Simulation summary

At the r2SCAN level, orthorhombic TiGd2O5 (remark: without LO-TO splitting) shows an ω_max(Γ) of 852 cm-1. At the r2SCAN0 level, ordered Sr0.8Ca0.2O (space group No. 12) (remark: without LO-TO splitting) shows an ω_max(Γ) of 448 cm-1. At the r2SCAN level, ZrGe2O6 (space group No. 60) (remark: without LO-TO splitting) shows an ω_max(Γ) of 830 cm-1. According to r2SCAN+rVV10, orthorhombic calcium titanate (remark: without LO-TO splitting) has an ω_max(Γ) of 820 cm-1. At the HSE06 level, beta-silver metavanadate (space group No. 8) (remark: without LO-TO splitting) shows an ω_max(Γ) of 1004 cm-1. Measurements on it find a highest zone-centre phonon of 947 cm⁻¹ (powder, 295 K, Raman spectroscopy). According to PBE0, InAsO3 (space group No. 160) (remark: without LO-TO splitting) has an ω_max(Γ) of 776 cm-1. At the r2SCAN+U level, KGdCuO3 (space group C2/m) (remark: without LO-TO splitting) shows an ω_max(Γ) of 611 cm-1. According to r2SCAN, Ga2SrAs2 (space group No. 10) (remark: without LO-TO splitting) has an ω_max(Γ) of 283 cm-1. According to r2SCAN, Cr8O21 (space group No. 2) (remark: without LO-TO splitting) has an ω_max(Γ) of 1087 cm-1. According to B3LYP, Sn2BeCaP4 (space group No. 82) (remark: without LO-TO splitting) has an ω_max(Γ) of 448 cm-1. According to r2SCAN+U, lithium cobalt silicate (space group No. 33) (remark: without LO-TO splitting) has an ω_max(Γ) of 1003 cm-1. According to r2SCAN, CdAg2GeS4 (space group No. 31) (remark: without LO-TO splitting) has an ω_max(Γ) of 383 cm-1. At the r2SCAN0 level, ZnBa2O3 (space group No. 15) (remark: without LO-TO splitting) shows an ω_max(Γ) of 638 cm-1. At the r2SCAN0 level, takedaite (calcium orthoborate) (remark: without LO-TO splitting) shows an ω_max(Γ) of 1319 cm-1. According to r2SCANh, Ag2Ga2Se3S (space group C2) (remark: without LO-TO splitting) has an ω_max(Γ) of 347 cm-1. According to B3LYP, HfBa2O4 (space group No. 139) (remark: without LO-TO splitting) has an ω_max(Γ) of 535 cm-1. At the r2SCANh level, BaY2O4 (space group Pnma) (remark: without LO-TO splitting) shows an ω_max(Γ) of 581 cm-1. According to r2SCANh, Nb6SrO16 (space group No. 8) (remark: without LO-TO splitting) has an ω_max(Γ) of 883 cm-1. According to r2SCANh, La4As2O9 (space group No. 1) (remark: without LO-TO splitting) has an ω_max(Γ) of 762 cm-1. At the r2SCAN level, Ru2Ge3 (space group No. 116) (remark: without LO-TO splitting) shows an ω_max(Γ) of 323 cm-1. At the r2SCAN+rVV10 level, monocalcium aluminate (space group No. 4) (remark: without LO-TO splitting) shows an ω_max(Γ) of 900 cm-1. According to HSE06, magnesium chromate (space group No. 12) (remark: without LO-TO splitting) has an ω_max(Γ) of 1059 cm-1. According to r2SCANh, Sc2HgO4 (space group No. 12) (remark: without LO-TO splitting) has an ω_max(Γ) of 699 cm-1. According to r2SCANh, rutile GeO2 (space group P42/mnm) (remark: without LO-TO splitting) has an ω_max(Γ) of 877 cm-1. In the lab, GeO2 (P42/mnm) shows a highest zone-centre phonon of 870 cm⁻¹ (rutile, single crystal, B2g, Raman). At the r2SCAN+U level, MnMgBi2O6 (space group No. 15) (remark: without LO-TO splitting) shows an ω_max(Γ) of 667 cm-1. At the r2SCAN level, RbCO (space group I4/mmm) (remark: without LO-TO splitting) shows an ω_max(Γ) of 2270 cm-1. According to r2SCANh, Al2Mg2BaN4 (space group No. 8) (remark: without LO-TO splitting) has an ω_max(Γ) of 748 cm-1. According to r2SCAN, SrSi6N8 (space group No. 44) (remark: without LO-TO splitting) has an ω_max(Γ) of 1118 cm-1. At the r2SCAN+U level, MgV4O10 (space group Amm2) (remark: without LO-TO splitting) shows an ω_max(Γ) of 1095 cm-1. At the r2SCAN+U level, calcium metavanadate (space group No. 12) (remark: without LO-TO splitting) shows an ω_max(Γ) of 1001 cm-1. When CaV2O6 (C2/m) is measured, the highest zone-centre phonon is 958 cm⁻¹ (powder, Raman spectroscopy). At the r2SCAN level, CdZn4O5 (space group I-4m2) (remark: without LO-TO splitting) shows an ω_max(Γ) of 545 cm-1. According to r2SCANh, TaTiSbO6 (space group No. 9) (remark: without LO-TO splitting) has an ω_max(Γ) of 921 cm-1.